Formula, Space group, Case, measured, Functional, Remark, Result
Mo2ZrS8, "P-3m1, trigonal", -, -, DFT (LDA), -, average volume per atom 23.3 Å³/atom
PtTiSSe3, "Pm, monoclinic", +1.5% biaxial strain in the (100) plane, -, optB88-vdW, without LO-TO splitting, highest phonon wavenumber at q = 0 (without LO–TO splitting) 395 cm⁻¹
CZSiS, "Pc, monoclinic", +1.5% biaxial strain in the (001) plane, "unstrained Cu2ZnSiS4 (wurtz-stannite, Pmn21): smallest direct gap 3.48 eV (single crystal, E parallel to c, extrapolated to 0 K, piezoreflectance)", hybrid DFT (HSE06), -, calculated minimum direct energy gap 2.955 eV
AuSbSn, F-43m, -, -, hybrid DFT (HSE06), -, E_form 0.00 eV/atom
CuLi3Ni8, "P-3m1, trigonal", -, -, hybrid DFT (HSE06), -, D(E) averaged from about 0.4 eV below to about 0.4 eV above EF 0.333 states/eV per atom; spin polarization near EF -30.10 %; highest spin moment of any atom 0.961 μB
Ga2Al3Sb2As3, "Cm, monoclinic", -1% biaxial strain in the (001) plane, -, DFT-PBEsol, without LO-TO splitting, highest phonon wavenumber at q = 0 (without LO–TO splitting) 356 cm⁻¹
InHg2AgTeSe3, "Cm, monoclinic", -, -, LAK, doubtful: it includes the strain energy of another functional's geometry, E_form -0.29 eV/atom
Mg3O2Se, "Cc, monoclinic", -, -, DFT-PBEsol, -, average volume per atom 15.3 Å³/atom
KH2I, "P2_1/m, monoclinic", -, -, r2SCAN+D3(BJ), doubtful, lowest zone-center optical phonon frequency (negative if imaginary) -192.0 cm⁻¹
AuNi, "P4/nmm, tetragonal", -, -, r2SCAN+rVV10, -, D(E) averaged from about 0.2 eV below to about 0.2 eV above EF 0.707 states/eV per atom; average Fermi velocity 3.413 10⁵ m/s; spin polarization near EF -62.88 %; highest spin moment of any atom 0.738 μB
silver metaniobate, "P4mm, tetragonal", -, "AgNbO3 (Pbcm): volume 12.15 Å³/atom (292 K, diffraction)", DFT (LDA), -, average volume per atom 12.1 Å³/atom
ZnPtC4N4, "P4_2/mcm, tetragonal", -, -, DFT (r2SCAN), -, average volume per atom 19.3 Å³/atom
PtBaH2, "R-3m, rhombohedral", -, -, hybrid DFT (HSE06), -, E_form -0.71 eV/atom
ZrAgKF6, "P312, trigonal", at 10 GPa, -, HSE12+SOC, -, calculated minimum direct energy gap 5.784 eV
Al4InP3As2, "Imm2, orthorhombic", -, -, DD-RSH-CAM, -, calculated minimum direct energy gap 2.393 eV
Mg2SnGeO6, R3, -, -, rigid-ion Morse (force field), -, average volume per atom 10.7 Å³/atom
1T-tantalum(IV) telluride, "P-3m1, trigonal", -, -, HSE06+D3(BJ), -, D(E) averaged from about 0.2 eV below to about 0.2 eV above EF 0.444 states/eV per atom; average Fermi velocity 6.946 10⁵ m/s
GaPdCaGe, "R3m, rhombohedral", -, -, r2SCAN+D3(BJ)-ATM, -, average volume per atom 20.6 Å³/atom
barium monotelluride, "P6_3/mmc, hexagonal", at 1.5 GPa, -, DFT-PBEsol, -, calculated band gap Eg 1.50 eV
tetradymite-type Bi2Te2Se, -, "+3% uniaxial strain along [1-100], other dimensions held", unstrained Bi2Te2Se (R-3m): band gap 0.3 eV, PBE0, -, calculated minimum direct energy gap 1.128 eV
Zr3S5Se, "Cm, monoclinic", -, -, rVV10, -, calculated minimum direct energy gap 0.799 eV
BaMgPdCd, R3m, -, -, MACE-MPA-0 (machine-learned potential), -, G_VRH 15.89 GPa; VRH-averaged elastic modulus E 40.89 GPa; elastic stiffness constant C11 62.66 GPa; elastic stiffness constant C12 27.77 GPa; elastic stiffness constant C13 17.67 GPa; elastic stiffness constant C33 43.59 GPa
NbTlNa2O4, "I-42m, tetragonal", -1% biaxial strain in the (001) plane, -, hybrid DFT (HSE06), -, calculated minimum direct energy gap 4.675 eV
YBaS2F, "P4/mmm, tetragonal", -, -, DFT (r2SCAN), -, conduction-band effective mass 0.39 m_0
ZnTlNaS2, "C2/m, monoclinic", -, -, DFT-PBEsol, -, harmonic mean of the directional hole effective masses 0.401 m_0; G_VRH 9.79 GPa; VRH-averaged elastic modulus E 25.97 GPa; Voigt-Reuss-Hill Poisson ratio ν_VRH 0.326; longitudinal sound speed in the polycrystalline material 2.737 km/s
AuPdTi, "I4mm, tetragonal", -0.5% biaxial strain in the (110) plane, -, hybrid DFT (HSE06), -, average volume per atom 15.8 Å³/atom
SrP2O6, P-31m, -, -, DFT (LDA), -, conduction-band effective mass 0.54 m_0
InBiS3, C2/m, -, -, rVV10, -, E_form -0.52 eV/atom
ScAcTeO6, "P312, trigonal", -1% uniaxial strain along [0001], -, r2SCANh, -, average volume per atom 14.6 Å³/atom
LaYAl2, P4/mmm, -, -, PET-OMat-S (machine-learned potential), -, elastic stiffness constant C44 55.00 GPa; Voigt-Reuss-Hill Poisson ratio ν_VRH 0.268
Zn3HgSn2Te6, "P3m1, trigonal", -, -, DFT-PBEsol, -, E_form -0.20 eV/atom
Ca5B3O9F, Cm, +1.5% uniaxial strain along [010], -, DFT-PBEsol, -, strain energy 1.084 meV atom⁻¹; uniaxial stress (tension positive) 1.869 GPa